KPtO$_6$I [No. 149], (11$\bar{2}$0)-plane biaxial strain: +1.5% by hybrid DFT (HSE06) -> theoretical energy band gap 3.8 eV
Zr$_3$S$_2$Se$_4$ [No. 146], at 0.5 GPa by B1WC -> theoretical energy band gap 1.3 eV
Co$_2$HfSi$_2$ [No. 139], (100)-plane biaxial strain: -1.5% by BLYP -> theoretical energy band gap 0.0 eV
Zn$_3$Al$_2$S$_5$Se [No. 146], (0001)-plane biaxial strain: -1.5% by RS-DDH -> theoretical energy band gap 3.9 eV
BeCd$_3$Te$_4$ [No. 38] by hybrid DFT (HSE06) -> theoretical energy band gap 1.8 eV
In$_3$Al$_2$As$_5$ [No. 160], at 2 GPa by hybrid DFT (HSE06) -> theoretical energy band gap 1.2 eV
La$_2$Cu [No. 140] by DFT (PBEsol) -> theoretical energy band gap 0.0 eV
tristrontium diarsenide (Sr$_3$As$_2$) [No. 164] by r2SCAN0 (remark: doubtful: it relaxed to a cell whose proportions differ from the given one's by over 8%) -> theoretical energy band gap 2.5 eV
Sr3CaLi2 [P4/mmm], on the lattice of Sr3CaZn2 by hybrid DFT (HSE06) -> theoretical energy band gap 0.0 eV
NbAu$_2$ [No. 63] by vdW-DF-C09 -> theoretical energy band gap 0.0 eV
Ta$_2$NbNi [No. 123] by DFT (LDA) -> theoretical energy band gap 0.0 eV
Li2InGaS4 [I-4] by hybrid DFT (HSE06) -> theoretical energy band gap 3.7 eV
KMg$_4$Sb$_3$ [No. 166], (0001)-plane biaxial strain: +1% by GW (G₀W₀@r2SCAN) -> theoretical energy band gap 1.5 eV
zinc orthogermanate (Zn$_2$GeO$_4$) [No. 74] by HISS -> theoretical energy band gap 4.4 eV [experimental value: Zn2GeO4 (R-3): band gap = 4.68 eV]
Sr$_2$Ca$_2$As$_2$S [No. 139] by DFT (LDA) -> theoretical energy band gap 0.7 eV
In$_2$TeS [No. 31], uniaxial ε_[001] = +2.4%, ε$_⊥$ = 0 by AK13 (remark: doubtful) -> theoretical energy band gap 1.0 eV
SrAg2SiSTe3 [Cm], on the lattice of BaAg2SiSTe3 by DFT (PBEsol) -> theoretical energy band gap 0.7 eV
FrInS2 [C2/c] by hybrid DFT (HSE06) -> theoretical energy band gap 3.3 eV
GaAl$_2$N$_3$ [No. 156], at 3 GPa by hybrid DFT (HSE06) -> theoretical energy band gap 4.3 eV [experimental value: GaAl2N3 (alloy, P63mc): band gap = 4.87 eV (film, optical transmittance and reflectance)]
anticotunnite dilithium oxide by r2SCAN+D3(BJ)-ATM -> theoretical energy band gap 6.8 eV [experimental value: Li2O (Fm-3m): band gap = 8.0 eV (single crystal)]
Zn$_3$CdSTe$_3$ [No. 8] by hybrid DFT (HSE06) -> theoretical energy band gap 1.9 eV
Al$_5$C$_3$N [No. 186] by evGW0@r2SCAN -> theoretical energy band gap 1.7 eV [experimental value: Al5C3N (alloy, P63/mmc): band gap = 2.2 eV]
Mo$_3$GeSi$_2$ [No. 123], same cell size and shape as Ru$_3$GeSi$_2$ by hybrid DFT (HSE06) -> theoretical energy band gap 0.0 eV
cobalt arsenide sulfide (CoAsS) [No. 31] by HSE12s -> theoretical energy band gap 1.1 eV [experimental value: CoAsS (cobaltite, Pca21): band gap = 0.6 eV (298 K)]
SrCu2SiS3Se [P1] by DFT (r2SCAN) -> theoretical energy band gap 1.8 eV
monoclinic AgCNS by DFT (LDA) (remark: doubtful: it relaxed to a cell whose proportions differ from the given one's by over 8%) -> theoretical energy band gap 1.8 eV [experimental value: AgCNS (C2/c): band gap = 3.4 eV (powder, nanostructure, diffuse reflectance)]
Rb$_2$Cu$_2$SSe [No. 38], same cell size and shape as Cs$_2$Cu$_2$SSe by hybrid DFT (HSE06) -> theoretical energy band gap 2.5 eV
LiRh$_2$Si [No. 71] by DFT (r2SCAN) -> theoretical energy band gap 0.0 eV
In$_4$PAsSb$_2$ [No. 160], at 2 GPa by rev-vdW-DF2 -> theoretical energy band gap 0.0 eV
Sn$_3$Si$_7$ [No. 119], -1.5% (001) biaxial strain, out-of-plane dimension fixed by DFT (PBEsol) -> theoretical energy band gap 0.0 eV
ZnTa2O6 [P42/mnm], +3% uniaxial strain along [001], other dimensions held by AM05 -> theoretical energy band gap 2.7 eV [experimental value: unstrained ZnTa2O6 (Pbcn): band gap = 4.36 eV]
Rb$_2$ICl [No. 38] by DFT (r2SCAN) -> theoretical energy band gap 4.4 eV